Computed values

With r2SCAN+D3(BJ), we obtain for CH7Ga3O (P-1) a volume per atom of 14.7 Å³/atom.

With GAM, we obtain for hexagonal Sr2CuZn2Sb3 (P6_3/mmc, no. 194) (P = 1 GPa) a volume per atom of 28.1 Å³/atom.

With DFT-r2SCAN, we obtain for trigonal NbWCN (P3m1, no. 156) (P = 9 GPa) a volume per atom of 10.5 Å³/atom.

Calculations on TiAl3-type VPt3 (NSP calculation) with DFT-PBEsol yield a volume per atom of 14.4 Å³/atom. As measured, VPt3 (I4/mmm) has a volume of 14.58 Å³/atom (diffraction).

Calculations on tetragonal Na2AlBSe4 (I-4, no. 82) with DFT-PBEsol yield a volume per atom of 22.6 Å³/atom.

With DFT-r2SCAN, we obtain for monoclinic La4SnPbO10 (P2/m, no. 10) (uniaxial strain ∥ [010]: +3%) a volume per atom of 14.0 Å³/atom.

Calculations on trigonal Ni2PtCu4Al3 (P3m1, no. 156) (P = 16 GPa) with PET-OMat-S (machine-learned potential) yield a volume per atom of 12.8 Å³/atom.

Calculations on monoclinic Y4CoNi3Sn2 (Cm, no. 8) with DFT-HSE06 yield a volume per atom of 20.0 Å³/atom.